Computed values

formula & space group & system & theory & remark & result & experimental value \\
\hline
copper aluminium ditelluride & I-42d, No. 122 & Ir_{Cu}, 1-in-8 replacement & r2SCAN & - & calculated widest gap near the Fermi level 0.928 eV; calculated gap between filled and empty levels 0.000 eV & undoped CuAlTe2 (I-42d): band gap = 2.06 eV \\
KMgSbCl6 & P312 & - & PBEsol & - & calculated widest gap near the Fermi level 3.376 eV; calculated gap between filled and empty levels 3.376 eV & - \\
barium aluminum sulfide & P4/nbm, No. 125 & Al_{i}^{×}, 28-atom supercell & r2SCAN & - & calculated widest gap near the Fermi level 1.841 eV; calculated gap between filled and empty levels 0.869 eV & undoped BaAl2S4 (cubic, Pa-3): band gap = 4.1 eV \\
Li10Ga2SeS7 & P-1, No. 2 & middle one of the dopant pairs & OFR2 & - & calculated widest gap near the Fermi level 2.936 eV; calculated gap between filled and empty levels 2.936 eV & - \\
Cu4In3GaO8 & P2/m & Cl substituting for O (site 3 of 4), 1 in 16 & HSE06 & - & calculated widest gap near the Fermi level 1.167 eV; calculated gap between filled and empty levels 0.000 eV & - \\
InPO4 & I41/amd & - & TASK & - & calculated widest gap near the Fermi level 5.107 eV; calculated gap between filled and empty levels 5.107 eV & InPO4 (orthorhombic, Cmcm): band gap = 4.5 eV \\
In6GaN7 & I-4m2 & Al substituting for In (site 3 of 3), 16.7% Al & PBE0+SOC & - & calculated widest gap near the Fermi level 1.814 eV; calculated gap between filled and empty levels 1.814 eV & - \\
Mg3Y2Si3N8 & Pm, No. 6 & Vac_{N}^{×} (site 1 of 6), 32-atom supercell & HSE06 & doubtful & calculated widest gap near the Fermi level 0.838 eV & - \\
AgZn2GaSe4 & Pm, No. 6 & Ge_{Ga}, 1-in-4 replacement & r²SCAN50 & doubtful & calculated widest gap near the Fermi level 2.307 eV & - \\
Li2MnTeO6 & C2, No. 5 & Li_{i}^{×}, 30-atom supercell & PBEsol & - & calculated widest gap near the Fermi level 0.748 eV; calculated gap between filled and empty levels 0.486 eV & - \\
CaRuO4 & I41/amd & - & optB88-vdW & - & calculated widest gap near the Fermi level 0.525 eV; calculated gap between filled and empty levels 0.525 eV & - \\
Zn4SeTe3 & P3m1 & - & LC-ωPBE & - & calculated widest gap near the Fermi level 6.051 eV; calculated gap between filled and empty levels 6.051 eV & - \\